Computed values

With GGA-PBEsol, we obtain for the (001) surface of plutonium dodecaboride (PuB₁₂) [#225] (7.4 Å film) a density of states within about 0.2 eV of the Fermi level of 0.457 states/eV per atom, a spin polarisation near the Fermi level of 12.17 % and a largest spin moment on one atom of 4.232 μB.

Calculations on the (10-10) surface of ScCuGe [#189] (5.6 Å film) with r²SCAN yield a work function of 3.29 eV.

With r²SCAN, we obtain for Te_Sb in ordered ScAs₀.₅Sb₀.₅ [#166] (1 in 7) a lattice constant a of 4.001 Å, a lattice constant c of 19.88 Å, a mean distance from the doped site to its 6 nearest neighbours of 2.969 Å and a change in volume per atom of 0.043 %.

Calculations on InRuGa [#63] with GGA-PBEsol yield a lattice constant a of 4.569 Å, a lattice constant b of 9.054 Å, a lattice constant c of 4.689 Å, a density of 9.781 g/cm³, a mean distance to the nearest neighbour of 2.661 Å and a mean distance from Ru to its 14 nearest neighbours of 2.930 Å.

With r²SCAN+D3(BJ)-ATM, we obtain for V_Tl⁰ in RbTlS₅ [#8] (28-atom cell) a calculated widest gap near the Fermi level of 1.526 eV and a calculated gap between filled and empty levels of 0.112 eV.

Calculations on RhMn₃Se₈ [#164] with SOGGA11 yield a net magnetic moment of 0.70 μB/atom.

Calculations on the (111) surface of RhNi3 [Pm-3m] (6.2 Å film) with HSEsol (remark: doubtful) yield a net magnetic moment of 1.03 μB/atom.

Calculations on the (11-20) surface of Ti₃InS₆ [#148] (5.8 Å film) with r²SCAN yield a mean distance to the nearest neighbour of 2.367 Å, a distance between the film's outermost nuclei of 4.290 Å and a shortest distance between two atoms of 2.276 Å.

Calculations on the (100) surface of BaMgAsH [#129] (11.0 Å film) with BEEF-vdW yield an electron affinity of 2.72 eV.

Calculations on the (311) surface of cuprous oxide (Cu₂O) [#224] (6.4 Å film) with r²SCAN yield a mean distance to the nearest neighbour of 1.874 Å, a distance between the film's outermost nuclei of 4.919 Å and a shortest distance between two atoms of 1.836 Å.

Calculations on Rh_Ni⁰ (site 1 of 3) in CrRh₂Ni₅ [#55] (32-atom cell) with HSE yield a density of states within about 0.4 eV of the Fermi level of 0.800 states/eV per atom.

With LAK, we obtain for Mg₇PbGe₄ [#12] (close pair) (remark: doubtful: it includes the strain energy of another functional's geometry) an interaction energy of the pair (negative for attraction) of -0.036 eV.

With r²SCAN, we obtain for Au4C6Se3S3 [P1] (remark: doubtful: it includes the strain energy of another functional's geometry) an energy of mixing from Au2C3S3 and Au2C3Se3 in the P-1 structure of 1.469 meV/atom.

With PET-OMat-S (machine-learned potential), we obtain for As_P (site 2 of 3) in SrP₂ [#14] (1 in 24) a substitution energy of 0.16 eV.

With GGA-PBEsol, we obtain for a neutral Si interstitial in Ag2SiTe3 [P21/c] (24-atom cell, from the pure elements) a formation energy of 1.34 eV.

Calculations on Ge_Ga in SrZn₃Ga [#107] (1 in 5) with GGA-PBEsol yield a substitution energy of -0.31 eV.

With v2-sregTM, we obtain for the (11-20) surface of PdPtGe [P3m1] (6.1 Å film) a density of states within about 0.2 eV of the Fermi level of 0.587 states/eV per atom.

Calculations on Ba₂HgO₃ [#15] with r²SCAN (remark: doubtful) yield a hole mass (harmonic mean over directions) of 3.714 m_e.

Calculations on Li2IrI3Br3 [P1] with r²SCAN+D3(BJ) yield a density of 5.454 g/cm³, a mean distance to the nearest neighbour of 2.577 Å, a lattice constant a of 6.289 Å, a lattice constant b of 6.704 Å, a lattice constant c of 6.842 Å and a mean distance from Br to its 3 nearest neighbours of 2.608 Å.

Calculations on a vanadium atom occupying a Mo lattice site in thallium molybdate (Tl₂MoO₄) [#5] (1 in 4) with SCAN+rVV10 (remark: doubtful: it includes the strain energy of another functional's geometry) yield a substitution energy of 0.34 eV.

Calculations on a neutral Sb vacancy (site 2 of 4) in In5GaAs2Sb4 [P1] (36-atom cell) with HSE yield a calculated widest gap near the Fermi level of 0.530 eV and a calculated gap between filled and empty levels of 0.000 eV.

Calculations on Ba4TeI4 [C2/m] with r²SCAN yield a density of states within about 0.2 eV of the Fermi level of 0.435 states/eV per atom, a shear modulus (Hill average) of 8.29 GPa, a Young's modulus (Hill average) of 20.96 GPa, a Poisson's ratio (Hill average) of 0.264, a longitudinal speed of sound in a polycrystal of 2.354 km/s and a transverse speed of sound in a polycrystal of 1.333 km/s.

Calculations on Co_Ir⁰ (next to 8 Co and 4 Ir) in Ir₃Co₅ [#139] (32-atom cell, Ir-rich) with r²SCAN yield a formation energy of -0.42 eV.

With HSEsol, we obtain for a neutral As-on-Sb antisite (site 3 of 5) in In2Al6As3Sb5 [R3m] (48-atom cell) a calculated widest gap near the Fermi level of 0.379 eV and a calculated gap between filled and empty levels of 0.379 eV.

Calculations on Pt₂Cu [#63] with r²SCAN+SOC (remark: doubtful: it includes the strain energy of another functional's geometry) yield a formation energy of -0.11 eV/atom.

Calculations on W_Sc (site 2 of 3) in Sc₃Se₂ [#62] (1 in 24) with r²SCAN+SOC (remark: doubtful: it includes the strain energy of another functional's geometry) yield a substitution energy of 3.51 eV.

Calculations on ordered Ba₀.₅Sr₀.₅BF₅ [#44] with G0W0+BSE yield a binding energy of the lowest direct exciton of 1.707 eV, an energy of the lowest bright exciton of 9.621 eV and a refractive index at 589 nm with excitons of 1.431.

With r²SCAN, we obtain for Fe_Ni in Ni₄Cu₅ [#139] (1 in 12) a density of states within about 0.4 eV of the Fermi level of 0.718 states/eV per atom, a spin polarisation near the Fermi level of -50.35 %, a net spin moment of the cell of 8.236 μB and a largest spin moment on one atom of 3.188 μB.

With LDA+U+SOC, we obtain for the (0001) surface of plutonium trichloride (PuCl₃) [#176] (6.2 Å film) a largest spin moment on one atom of 4.683 μB and a largest orbital moment on one atom, in size of 3.647 μB.

With r²SCAN, we obtain for the (110) surface of Pd₄Ag [#71] (9.0 Å film) a work function of 5.11 eV.

Calculations on Au_Pd in L12 FePd₃ (1 in 24) with mTASK (remark: doubtful) yield a net spin moment of the cell of 36.52 μB.

With HSE, we obtain for KTaO3 [Pm-3m] a volume of 12.7 Å³/atom. In the lab, it shows a volume of 12.69 Å³/atom (298 K, diffraction).